Simulation summary

Calculations on GaB3SbAs3 (Ima2) with DFT (PBEsol) yield a computed VBM–CBM gap of 0.2 eV.
With DFT (r2SCAN), we obtain for RbLuS2 (R-3m) a computed VBM–CBM gap of 2.7 eV. In the lab, RbLuS2 (R-3m) shows a band gap of 4.0 eV (doped, band edge in photoluminescence excitation).
Calculations on Si2C3 (R3m, rhombohedral) with r2SCAN+rVV10 yield a computed VBM–CBM gap of 0.0 eV.
With hybrid DFT (HSE06), we obtain for hexagonal iron selenide a computed VBM–CBM gap of 0.0 eV.
With DFT (LDA), we obtain for 10H-silicon carbide (P3m1, trigonal) a computed VBM–CBM gap of 2.0 eV. When SiC (6H, P63mc) is measured, the band gap is 3.03 eV (0 K, indirect).
Calculations on MgSeO (R3, rhombohedral) with HSE06@PBE yield a computed VBM–CBM gap of 2.4 eV.
Calculations on K2TaVO6 (Amm2) (-2.25% biaxial strain in the (001) plane) with hybrid DFT (HSE06) yield a computed VBM–CBM gap of 3.5 eV.
Calculations on AlScP2 (P3m1, trigonal) (lattice fixed to that of GaAlP2) with GW (G0W0@PBE) yield a computed VBM–CBM gap of 2.4 eV.